DFT results

When Ag$_2$BeGeS$_4$ in I$\bar{4}$ (+3.38% shear strain between [110] and [001]) is calculated with r2SCAN0+SOC, the theoretical band gap is 3.61 eV.

When ordered AlP$_{0.5}$Sb$_{0.5}$ in P3m1 (-3% uniaxial strain along [11-20]) is calculated with PET-OMat-S (machine-learned potential), the V/N is 24.8 Å³ per atom.

We ran r2SCAN on MgZrBi in P4/nmm and found that its a is 4.404 Å, its unit-cell edge length c is 7.555 Å, its density is 7.354 g/cm3, its average nearest-neighbor distance ⟨d$_{NN}$⟩ is 3.022 Å and its Mg–neighbour distance averaged over the 9 closest atoms is 3.146 Å.

When WNiSe$_4$ in P2/c is calculated with TPSS, the electronic density of states near the Fermi level (within about 0.4 eV) is 0.654 states/eV per atom.

We ran r2SCAN on IrNi$_3$Ta$_2$ in R$\bar{3}$m (on the lattice of Ta2CoNi3) and found that its lowest Γ-point phonon frequency excluding acoustic modes (imaginary reported as negative) is -55.14 cm⁻¹.

When Al$_2$ZnCuAu$_2$Sc$_2$ in P$\bar{4}$m2 is calculated with r2SCAN+SOC (remark: doubtful: it includes the strain energy of another functional's geometry), the formation energy from the elements is -0.62 eV/atom.

When Sc$_3$MgN in Pm$\bar{3}$m is calculated with PBEsol (remark: without LO-TO splitting), the highest Γ-point phonon frequency is 403 cm⁻¹.

We ran r2SCAN on La$_4$O in Pm$\bar{3}$m and found that its a is 5.199 Å, its density is 6.756 g/cm3, its average nearest-neighbor distance ⟨d$_{NN}$⟩ is 2.815 Å, its shortest O nearest-neighbour distance is 2.599 Å and its distance from O to its farthest first-shell neighbor is 2.599 Å.

We ran r2SCAN on BaNaSeF in P4/nmm (on the lattice of NaBaTeF) and found that its lowest Γ-point phonon frequency excluding acoustic modes (imaginary reported as negative) is 25.67 cm⁻¹, its mean high-frequency relative permittivity is 3.660, its directionally averaged long-wavelength refractive index is 1.913 and its birefringence (n$_e$ − n$_o$) is -0.082.

We ran OFR2 on tetragonal InAgS$_2$ and found that its V/N is 24.1 Å³ per atom. In the lab, InAgS2 (I-42d) shows a volume of 24.16 Å³/atom (diffraction).

We ran PET-OMAD-S (machine-learned potential) on IrCuAl2 in P4/mmm and found that its V/N is 13.1 Å³ per atom.

We ran HSE06 on AlMoSi in Fdd2 and found that its electronic density of states near the Fermi level (within about 0.2 eV) is 0.399 states/eV per atom, its shear modulus (VRH average) is 125.6 GPa, its VRH Young's modulus is 310.7 GPa, its Hill-averaged Poisson ratio is 0.237, its aggregate compressional wave velocity V$_P$ is 7.829 km/s and its polycrystalline transverse sound velocity is 4.597 km/s.

When rhombohedral BiBaO$_3$ (+1.5% biaxial strain in the (11-20) plane) is calculated with r2SCAN (remark: doubtful: the cells may differ in a second way, such as a distortion that only some of them made, so their differences needn't come from the stated change), the total energy per atom referenced to zero strain is 1.557 meV per atom.

We ran PBEsol on AgCd$_3$Ca$_8$ in P422 and found that its lowest Γ-point phonon frequency excluding acoustic modes (imaginary reported as negative) is 17.70 cm⁻¹.

We ran HSE06 on Zn$_2$Mg$_3$S$_2$SeTe$_2$ in Cm and found that its theoretical band gap is 2.30 eV.

When ordered Hg$_{0.75}$Zn$_{0.25}$Se in I$\bar{4}$2m is calculated with Stillinger-Weber (force field), the shear modulus (VRH average) is 20.86 GPa, the VRH Young's modulus is 55.56 GPa, the c$_{11}$ is 76.47 GPa, the c$_{12}$ is 44.19 GPa, the c$_{13}$ is 44.54 GPa and the c$_{33}$ is 76.46 GPa.

We ran GFN1-xTB (tight binding) on Al$_5$NPAs$_3$ in Cm and found that its V/N is 19.2 Å³ per atom.

We ran r2SCAN+rVV10 on Cu$_2$LiSi in Fm$\bar{3}$m and found that its formation energy from the elements is -0.23 eV/atom.

We ran PET-OMat-S (machine-learned potential) on Ag$_2$PdHf$_3$ in P4/mmm (remark: doubtful: it relaxed to a cell whose proportions differ from the given one's by over 8%) and found that its lowest Γ-point phonon frequency excluding acoustic modes (imaginary reported as negative) is 55.41 cm⁻¹.

We ran PET-OMAD-S (machine-learned potential) on orthorhombic Mo$_2$ZrO$_8$ (+2% uniaxial strain along [010]) and found that its total energy per atom referenced to zero strain is 0.919 meV per atom and its applied uniaxial stress (σ > 0 for tension) is 0.788 GPa.

We ran HSE06 on ordered Mg$_{0.75}$Zn$_{0.25}$Se in Amm2 and found that its V/N is 25.6 Å³ per atom.

When ThLi$_2$GeS$_4$ in P2/m is calculated with HSE06, the theoretical band gap is 1.76 eV.

We ran r2SCAN on AlGaInN$_3$ in P3m1 (remark: doubtful) and found that its m$_h$* (harmonic average over directions) is 0.466 m_e.

We ran r2SCAN on TiRb$_2$Br$_4$I$_2$ in C2/m and found that its theoretical smallest valence-to-conduction band gap at the same k-point is 1.452 eV.

We ran LDA on ordered Ge$_{0.5}$Si$_{0.5}$C in R3m and found that its theoretical band gap is 0.25 eV.

When TlPd$_2$Pt in C2/m is calculated with MACE-MPA-0 (machine-learned potential), the maximum zone-centre phonon frequency ω$_{max}$ of the modelled cell is 157.5 cm⁻¹.

When GeSi10C in P3m1 is calculated with MACE-MPA-0 (machine-learned potential), the V/N is 19.1 Å³ per atom.

We ran r2SCAN on Co$_5$MnSb in P4/mmm (remark: doubtful: it relaxed to a cell whose proportions differ from the given one's by over 8%) and found that its electronic density of states near the Fermi level (within about 0.2 eV) is 0.719 states/eV per atom, its spin polarization P close to the Fermi level is -49.16 %, its c$_{11}$ is 127.0 GPa, its c$_{12}$ is 157.5 GPa, its c$_{13}$ is 106.5 GPa and its c$_{33}$ is 209.9 GPa.

We ran LDA on AuAg$_2$LiNa$_2$C$_6$ in C2 and found that its m$_h$* (harmonic average over directions) is 1.724 m_e and its mixing energy relative to Na$_2$LiAg$_3$C$_6$ and Na$_2$LiAu$_3$C$_6$ in the R32 structure is -1.151 meV per atom.

We ran PBEsol on ordered InP$_{0.5}$As$_{0.5}$ in P3m1 (+2.4% biaxial strain in the (0001) plane) and found that its V/N is 27.7 Å³ per atom.

When AlLa$_2$Si in Amm2 is calculated with RPA@r2SCAN, the formation energy from the elements is -0.64 eV/atom.

We ran PBEsol on Zr$_2$Ti in I4/mmm (remark: doubtful: it relaxed to a cell whose proportions differ from the given one's by over 8%) and found that its electronic density of states near the Fermi level (within about 0.2 eV) is 1.647 states/eV per atom, its average Fermi velocity is 2.898 10⁵ m/s, its directionally averaged bare plasma frequency is 5.146 eV, its intraband plasma frequency ω$_p$ (E ∥ ab) is 5.426 eV, its ω$_p$ ∥ c is 4.534 eV and its direction-averaged ρλ is 7.021 10⁻¹⁶ Ω m².